Calculated properties

orthorhombic BaSrF₂Cl₂ (space group #74), +1.5% uniaxial strain along [001], other dimensions held | HSE06@PBE | calculated Eg: 7.10 eV
alpha-CsPbI3 (space group Pm-3m) | r2SCAN | calculated Eg: 1.81 eV
tetragonal GeSc₂Se₂Te₂ (space group #119), -1.2% biaxial strain in the (001) plane | TASK | calculated Eg: 0.81 eV
α-quartz silicon(IV) oxide (space group #154), +3% uniaxial strain along [0001], other dimensions held | PBE0@PBE | calculated Eg: 8.17 eV [experiment: unstrained SiO2 (P3121): band gap 8.6 eV (XPS valence edge plus core-level electron energy loss onset)]
tetragonal lithium indate (space group #129), -0.75% biaxial strain in the (001) plane | GW (G0W0@PBEsol) | calculated Eg: 2.60 eV [experiment: unstrained LiInO2 (tetragonal, I41/amd): band gap 4.0 eV (powder, UV-vis diffuse reflectance)]
trigonal CdBeSeTe (space group #156) | PBE | calculated Eg: 1.21 eV
LaY5O9 (space group Cm), +1.6% biaxial strain in the (001) plane, other dimensions held | HSE06@PBE | calculated Eg: 5.63 eV
monoclinic Ge₄SSe₃ (space group #9) | LDA | calculated Eg: 0.68 eV [experiment: GeS0.25Se0.75 (alloy, Pnma): band gap 1.27 eV (nanostructure, diffuse reflectance)]
hexagonal WVS₂Te₂ (space group #187) | r2SCAN | calculated Eg: 0.00 eV
tetragonal Sr₂RuTaO₆ (space group #123) | HSE06 | calculated Eg: 0.00 eV
rhombohedral InGaAsSb (space group #160) | mBJ | calculated Eg: 0.34 eV
Sc2O3 (space group R3m) | r2SCAN | calculated Eg: 3.47 eV [experiment: Sc2O3 (bixbyite, Ia-3): band gap 6.3 eV]
orthorhombic NbTaSi (space group #46) | PBE | calculated Eg: 0.00 eV
orthorhombic W₃MoSe₄Te₄ (space group #25), -3% uniaxial strain along [001] | HSE06 | calculated Eg: 1.13 eV
orthorhombic Al₃B₅N₈ (space group #38), at 2 GPa | HSE06 | calculated Eg: 4.11 eV
Ba2ZrMnO6 (space group P4/mmm) | AM05 (remark: not the ground state) | calculated Eg: 0.00 eV
WSSe, sheet, -1.6% biaxial strain in its plane | r2SCAN | calculated Eg: 1.97 eV
hexagonal Au₂AgIn (space group #187) | PBE | calculated Eg: 0.00 eV
orthorhombic ditantalum pentoxide (space group #65), started as Cmmm | PBEsol | calculated Eg: 2.10 eV [experiment: Ta2O5 (phase not stated): band gap 4.0 eV]
rhombohedral SrAl₂HfO₆ (space group #155) | r2SCAN | calculated Eg: 4.32 eV
orthorhombic Ag₃Pt₃Si₂ (space group #47) | PBEsol | calculated Eg: 0.00 eV
Mg2GeO4 (space group P-3m1), +1.6% uniaxial strain along [11-20], other dimensions held | r²SCAN+D3(BJ) | calculated Eg: 4.22 eV [experiment: Mg2GeO4 (spinel, Fd-3m): optical gap 5.1 eV (film, spectroscopic ellipsometry)]
tetragonal Mg₄SeTe₃ (space group #115) | B3LYP | calculated Eg: 3.53 eV
cubic CsRbO (space group #216), -1.5% biaxial strain in the (001) plane | PBE | calculated Eg: 1.51 eV